orthorhombic ZnCu2GeTe4 (Ama2), -0.75% uniaxial strain along [010] by SG4 → volume 26.4 Å³/atom
hexagonal MoP (P63/mmc), -1% biaxial strain in the (0001) plane by DFT-r2SCAN → volume 14.3 Å³/atom [lab value: unstrained MoP (P-6m2): volume 14.35 Å³/atom (diffraction)]
orthorhombic Ni4Ru5Nb3 (Pmmm) by r2SCAN+rVV10+SOC → volume 13.3 Å³/atom
orthorhombic Ca4SeTe3 (Cmmm) by DFT-r2SCAN → volume 31.0 Å³/atom
rhombohedral GaTi3Mg2O8 (R-3m) by DFT-r2SCAN → volume 10.9 Å³/atom
rhombohedral Ag2Rh3 (R-3m) by DFT-PBEsol → volume 14.6 Å³/atom
Hf2TiRu (P4/mmm), +1.5% biaxial strain in the (001) plane by TPSS → volume 18.3 Å³/atom
tetragonal Al3Cu2Ni2 (I4mm) by DFT-HSE06 → volume 12.2 Å³/atom
monoclinic Mo3Ti5C2N2 (C2) by PET-OMat-S (machine-learned potential) → volume 12.7 Å³/atom
rhombohedral Pb2Se3 (R-3c), -1% biaxial strain in the (0001) plane by rev-vdW-DF2 → volume 31.0 Å³/atom
monoclinic GaScY6N8 (P2/m) by r2SCAN-L → volume 13.6 Å³/atom
tetragonal Cr8Ta (I4/mmm) by PET-OMat-S (machine-learned potential) → volume 12.3 Å³/atom
BaVAs2O8 (C2/m) by DFT-PBEsol → volume 14.3 Å³/atom [lab value: BaVAs2O8 (P21/c): volume 13.99 Å³/atom (diffraction)]
cubic Cu9NTe3 (Pm-3m) by PET-MAD-S 1.6 (machine-learned potential) → volume 15.8 Å³/atom
rhombohedral GaInS3 (R3m) by rev-vdW-DF2 → volume 20.7 Å³/atom
tetragonal BiZnSrF (P4/nmm), +1% biaxial strain in the (001) plane by SevenNet-l3i5 (machine-learned potential) → volume 24.6 Å³/atom
Ti3V2Mn3 (Immm) by DFT-r2SCAN → volume 13.2 Å³/atom
AuVO3 (R-3) by DFT-r2SCAN → volume 12.1 Å³/atom
orthorhombic Ni2ZnLu2 (Immm), -4.5% uniaxial strain along [100] by DFT-r2SCAN → volume 17.0 Å³/atom
monoclinic Pt4Pd (C2/m), at 8 GPa by PET-OMat-S (machine-learned potential) → volume 15.0 Å³/atom
orthorhombic In2Ni5 (Cccm), +3% biaxial strain in the (001) plane by DFT-r2SCAN → volume 13.7 Å³/atom
rhombohedral GaIn3Te2Se2 (R3m) by HSE06+D3 → volume 32.0 Å³/atom
monoclinic AuCu2Ag5 (Pm) by DFT-r2SCAN → volume 16.0 Å³/atom
tetragonal Al5Co4Ru (P4/mmm) by r2SCAN+rVV10 → volume 11.6 Å³/atom
monoclinic Pt4SnS10 (C2/m), at 3 GPa by PET-OMAD-S+D3(BJ) (machine-learned potential) → volume 16.4 Å³/atom
BaCu2O2 (I41/amd), -1.5% biaxial strain in the (110) plane by DFT (LDA) → volume 15.3 Å³/atom [lab value: unstrained BaCu2O2 (I41/amd): volume 16.48 Å³/atom (diffraction)]
tetragonal Ru8Ta (I4/mmm), -0.5% uniaxial strain along [001] by GFN1-xTB (tight binding) → volume 14.0 Å³/atom
monoclinic Pt2NbSSe5 (Cm) by rev-vdW-DF2 → volume 21.4 Å³/atom
tetragonal VTl2SCl5 (I4mm), +3% biaxial strain in the (001) plane by PET-OMat-S (machine-learned potential) → volume 28.0 Å³/atom
ψ-In2Au3, -0.8% biaxial strain in the (10-10) plane by DFT-PBEsol → volume 20.7 Å³/atom
trigonal GaBiTeO6 (P312) by DFT-HSE06 → volume 12.8 Å³/atom
rhombohedral CuAg3Se2 (R32), -1% biaxial strain in the (11-20) plane by PET-OMAD-S (machine-learned potential) → volume 20.1 Å³/atom